Simulation summary

| crystal | method | remark | highest phonon wavenumber at q = 0 (without LO–TO splitting) [1/cm] | experiment |
|---|---|---|---|---|
| rock-salt CaO | B3LYP | without LO-TO splitting | 268 | highest zone-centre phonon 295 cm⁻¹ (infrared dielectric response) |